Calculated properties

crystal; symmetry; case; functional; remark; result; observed
NiZnGa; P42/mmc; Fe substituting for Ni, 25% Fe; HSE06 hybrid DFT; -; DOS within ~0.4 eV of E_F 0.268 states/eV per atom; -
dicalcium silicate (Ca₂SiO₄); C2/c, monoclinic; (001) surface, thickness t = 5.9 Å; r2SCAN meta-GGA; -; conduction band minimum below the vacuum level 2.2 eV; -
Ta2Co3Au2; R-3m; (0001) surface, 13.3 Å film; GGA-PBEsol; -; surface energy 1.5 J/m^2; -
CInYb₃; Pm3̄m, cubic; Mg substitutional on In, 1 in every 8 substituted; MACE-MPA-0 (machine-learned potential); -; substitution energy 0.9 eV; -
CaCu₄Mg₄Sc; P1̄, triclinic; -; MACE-MPA-0 (machine-learned potential); -; E_f -0.1 eV atom⁻¹; -
AuLaPdSn₂; P4/nmm, tetragonal; (100) surface, thickness t = 4.6 Å; r²SCAN+SOC; -; work function 4.2 eV; -
Sr2Mn3As2O2; I4/mmm; (100) surface, 3.9 Å film; r2SCAN meta-GGA; -; calculated bandgap energy 0.0 eV; -
SrGa2B2O7; Cmcm; neutral Ga vacancy, 48-atom cell, from the pure elements; r2SCAN meta-GGA; -; ΔE_f 10.3 eV; -
Ge₃NbSiTi; C2, monoclinic; -; rVV10; doubtful: it includes the strain energy of another functional's geometry; E_f -0.3 eV atom⁻¹; -
rhombohedral β-CCuNS; -; -; HSE06 hybrid DFT; -; "calculated largest energy gap near the Fermi level 3.530 eV; calculated energy of the lowest unoccupied state relative to the highest occupied state 3.530 eV"; band gap = 3.6 eV (beta, hexagonal (rhombohedral), powder, UV-visible absorption)
MgScZn₃; Cmcm, orthorhombic; (001) surface, thickness t = 6.5 Å; r2SCAN meta-GGA; -; "mean nearest-neighbour distance 2.646 angstrom; film thickness (nucleus to nucleus) 4.495 angstrom; shortest interatomic contact 2.442 angstrom"; -
V3P; Pm-3n; As substituting for P, 1 in 8; DFT-LDA; -; DOS within ~0.4 eV of E_F 0.823 states/eV per atom; -